[DFT (PBE)] LaIr2 [Fd-3m, cubic] (remark: doubtful: the average over energy may be far from the value at the Fermi level itself, and can even change the other way): density of states within about 0.4 eV of the Fermi level = 0.709 states/eV per atom
[r2SCAN+D3(BJ)] InGaS2 [P-6m2], Br substituting for S (next to 3 In), 25% Br: calculated gap between filled and empty levels = 0.000 eV
[DFT (PBEsol)] alpha-PbF2 [Pnma, orthorhombic], (010) face, 3.9-Å-thick slab: calculated smallest direct gap = 4.555 eV [experimental value: bulk PbF2 (cubic, Fm-3m): band gap 5.0 eV]
[HSE03] LaCuOSe [P4/nmm], (100) surface, 4.0 Å film: electron affinity = 2.6 eV
[DFT (r2SCAN)] cubic perovskite KMgF3: lattice constant a = 3.971 Å [experimental value: a = 3.986 Å (cubic perovskite)]
[PBE0+D4] ordered GaP0.4As0.6 [R3m, rhombohedral], bismuth at the arsenic position (BiAs) (site 2 of 3), substituted fraction x = 1/12: calculated widest gap near the Fermi level = 1.915 eV, calculated gap between filled and empty levels = 1.915 eV [experimental value: undoped GaP0.4As0.6 (alloy, F-43m): band gap 1.91 eV (300 K)]
[MACE-MPA-0 (machine-learned potential)] MnBiS2Cl [C2/m], neutral S-on-Cl antisite, 30-atom cell, from the pure elements: formation energy = 1.3 eV
[DFT (LDA)] ZrPt2Se3Te3, 2D sheet (remark: doubtful: the average over energy may be far from the value at the Fermi level itself, and can even change the other way): density of states within about 0.4 eV of the Fermi level = 0.244 states/eV per atom